With optB88-vdW, we obtain for SrCd (R-3m, no. 166) (remark: doubtful: it relaxed to a cell whose proportions differ from the given one's by over 8%) a DOS near E_F (about ±0.2 eV) of 0.718 states/eV per atom.

With r²SCAN+D4, we obtain for rhombohedral Sb (remark: doubtful: the k-mesh, or the interpolation on it, may be too coarse) a DOS near E_F (about ±0.2 eV) of 0.069 states/eV per atom.

Calculations on RhPtAl2 (P4/mmm, no. 123) with PW91 yield a DOS near E_F (about ±0.2 eV) of 0.413 states/eV per atom and an average v_F of 5.808 10⁵ m/s.

With AM05, we obtain for VNbO4 (Cmmm) (+2% biaxial strain in the (100) plane) a DOS near E_F (about ±0.2 eV) of 0.661 states/eV per atom, an electron spin polarization in an energy window around E_F of 89.80 % and a max. atomic spin moment m_s of 1.681 μ_B.

Calculations on NbCrCSi (R3m) (at 6 GPa) with DFT (PBE) yield a DOS near E_F (about ±0.2 eV) of 0.877 states/eV per atom, an average v_F of 2.655 10⁵ m/s, an electron spin polarization in an energy window around E_F of -15.42 % and a max. atomic spin moment m_s of 0.562 μ_B.

With DFT (PBEsol), we obtain for Fe2CoPd (P4/mmm, no. 123) a DOS near E_F (about ±0.2 eV) of 0.727 states/eV per atom, an average v_F of 3.384 10⁵ m/s, an electron spin polarization in an energy window around E_F of -59.45 % and a max. atomic spin moment m_s of 2.796 μ_B.

Calculations on In2GaNAs2 (P3m1, no. 156) with DFT (PBEsol) yield a DOS near E_F (about ±0.2 eV) of 0.184 states/eV per atom.

Calculations on NbP (P63/mmc) with DFT (r2SCAN) yield a DOS near E_F (about ±0.2 eV) of 0.438 states/eV per atom, an arithmetic mean of the Voigt and Reuss shear moduli of 109.7 GPa, an E_VRH of 276.0 GPa, a total-energy difference E − E_I41md of 71.17 meV/atom, a Poisson's ratio from the Hill-averaged bulk and shear moduli of 0.258 and a v_L (polycrystal) of 7.216 km/s.

Calculations on a two-dimensional crystal of NbSe2 (uniaxially strained in-plane by +0.5%, normal to a shortest lattice vector) with DFT (r2SCAN) yield a DOS near E_F (about ±0.2 eV) of 0.899 states/eV per atom.

With DFT (LDA), we obtain for Mo2Ru2CAs3 (P3m1, no. 156) a DOS near E_F (about ±0.2 eV) of 0.955 states/eV per atom.

With BLYP, we obtain for B1 NbC (at p = 3 GPa) a DOS near E_F (about ±0.2 eV) of 0.393 states/eV per atom, an average v_F of 7.609 10⁵ m/s, a Drude ħω_p (rms average over x, y and z) of 7.197 eV and a mean ρ_0 × λ over crystal directions of 7.323 10⁻¹⁶ Ω m².

Experimentally, YS (Fm-3m) has a shear modulus of 48.9 GPa (from the elastic constants, on a single crystal), a Young's modulus of 125.5 GPa (single crystal, isotropic average of ultrasonic single-crystal elastic constants), a C11 of 250 GPa and a C12 of 20 GPa. Calculations on rock-salt YS (Fm-3m) with DFT (PBEsol) yield a DOS near E_F (about ±0.2 eV) of 0.434 states/eV per atom, an average v_F of 9.156 10⁵ m/s, an arithmetic mean of the Voigt and Reuss shear moduli of 49.95 GPa, an E_VRH of 129.3 GPa, an elastic stiffness constant C11 of 264.2 GPa and an elastic stiffness constant C12 of 24.94 GPa.